First-principles data

* MgSe$_{4}$SiTl$_{2}$ (space group I$\bar{4}$2m), on the lattice of MgTl2SiTe4: GLLB-SC computed bandgap energy 2.32 eV
* I$_{2}$Lu$_{2}$Pb (space group R$\bar{3}$m), -2.25% biaxial strain in the (0001) plane, other dimensions held: BEEF-vdW computed bandgap energy 0.00 eV
* ordered In$_{0.75}$Al$_{0.25}$Sb (space group Pm): HSE06 computed bandgap energy 0.72 eV
* CaFHO (space group R3m): DD-r²SCANH computed bandgap energy 9.61 eV
* Lu2O3 (space group Pnma), on the lattice of Y2O3: B3LYP+SOC computed bandgap energy 5.01 eV; vs lab value: unstrained Lu2O3 (Ia-3): band gap 5.5 eV (optical edge)
* Ba2ScBiO6 (space group R-3): SCAN0 (remark: doubtful) computed bandgap energy 4.85 eV
* Be$_{3}$CdS$_{4}$ (space group R3m), at 0.5 GPa: HSE06 computed bandgap energy 2.86 eV
* InN$_{3}$Sc$_{2}$ (space group P$\bar{3}$m1), at 4 GPa: evGW0@PBEsol computed bandgap energy 2.27 eV